{"compound": "trigonal SbI3", "experiment": "volume = 42.20 Å³/atom (diffraction)", "method": "r²SCAN+D3(BJ)", "volume [A^3/atom]": 42}